PET-OMat-S (machine-learned potential) predicts that CdAu2I4 in P-42m (using the Ag2CdI4 cell parameters) (remark: without LO-TO splitting) has a highest zone-center phonon frequency of 125 cm-1.
GFN1-xTB (tight binding) gives AlGa3PAs3 in R3m (+2.4% (11-20) biaxial strain) (remark: without LO-TO splitting) a highest zone-center phonon frequency of 320 cm-1.
r²SCAN gives Sc4PSe3 in Pm-3m (-2% (111) biaxial strain) (remark: without LO-TO splitting) a highest zone-center phonon frequency of 297 cm-1.
HSE gives Ca2Au3Ga in Pmm2 (remark: without LO-TO splitting) a highest zone-center phonon frequency of 208 cm-1.
r²SCAN predicts that Os2YP2 in I4/mmm (remark: without LO-TO splitting) has a highest zone-center phonon frequency of 448 cm-1.
r²SCAN predicts that IrCo3Nb4 in I4/mmm (ε_[110] = -4.5%, uniaxial) (remark: without LO-TO splitting) has a highest zone-center phonon frequency of 278 cm-1.
HISS gives RuCoCaGe2 in I-4m2 (remark: without LO-TO splitting) a highest zone-center phonon frequency of 329 cm-1.
HSE gives ZrLiNaSe3 in C2/m (+1.6% (001) biaxial strain, out-of-plane dimension fixed) (remark: without LO-TO splitting) a highest zone-center phonon frequency of 277 cm-1.
GGA-PBEsol gives Be2Al2Si2P5N in P1 (-2.4% uniaxial strain along [100]) (remark: without LO-TO splitting) a highest zone-center phonon frequency of 696 cm-1.
PET-MAD-S 1.6 (machine-learned potential) predicts that L12 titanium trialuminide in Pm-3m (+1% (001) biaxial strain, out-of-plane dimension fixed) (remark: without LO-TO splitting) has a highest zone-center phonon frequency of 353 cm-1.
GGA-PBEsol gives Ag2RbK3Sb2 in Pm (remark: without LO-TO splitting) a highest zone-center phonon frequency of 196 cm-1.
r²SCAN gives AlIn6As6Sb in R3m (remark: without LO-TO splitting) a highest zone-center phonon frequency of 355 cm-1.
HSE predicts that CuTi5 in Cmmm (remark: without LO-TO splitting) has a highest zone-center phonon frequency of 281 cm-1.
r²SCAN predicts that SiGeN2O in P1 (+1.5% biaxial strain in the (001) plane) (remark: without LO-TO splitting) has a highest zone-center phonon frequency of 954 cm-1.
SevenNet-0+D3(BJ) (machine-learned potential) gives Mg2C in Fm-3m (-1.5% biaxial strain in the (001) plane) (remark: without LO-TO splitting) a highest zone-center phonon frequency of 552 cm-1.
Tersoff (force field) gives hexagonal-diamond Ge in P63/mmc (+3% shear strain between [0001] and [11-20]) (remark: without LO-TO splitting) a highest zone-center phonon frequency of 336 cm-1. Measurements on unstrained Ge (4-layer polytype, P63/mmc) find a highest zone-centre phonon of 299 cm⁻¹ (powder, Raman).
GGA-PBEsol gives AlInAsBi in Pmm2 (using the AlInSbBi cell parameters) (remark: without LO-TO splitting) a highest zone-center phonon frequency of 272 cm-1.
r²SCAN predicts that Cu2BeBr4 in I-42m (remark: without LO-TO splitting) has a highest zone-center phonon frequency of 466 cm-1.
HSE predicts that NiAs-type PtSn in P63/mmc (-0.75% biaxial strain in the (0001) plane) (remark: without LO-TO splitting) has a highest zone-center phonon frequency of 192 cm-1.
HSE predicts that Cd4SnS2Te3 in R3m (remark: without LO-TO splitting) has a highest zone-center phonon frequency of 256 cm-1.
PET-OMAD-S (machine-learned potential) gives Ga4PSb3 in R3m (remark: without LO-TO splitting) a highest zone-center phonon frequency of 335 cm-1.
r²SCAN predicts that CuCdOS in P4/nmm (+1.5% (100) biaxial strain, out-of-plane dimension fixed) (remark: without LO-TO splitting) has a highest zone-center phonon frequency of 585 cm-1.
HSE predicts that Ni2Ti in Cmcm (remark: without LO-TO splitting) has a highest zone-center phonon frequency of 300 cm-1.
r²SCAN gives cadmium diarsenide (CdAs2) in I4122 (remark: without LO-TO splitting) a highest zone-center phonon frequency of 255 cm-1.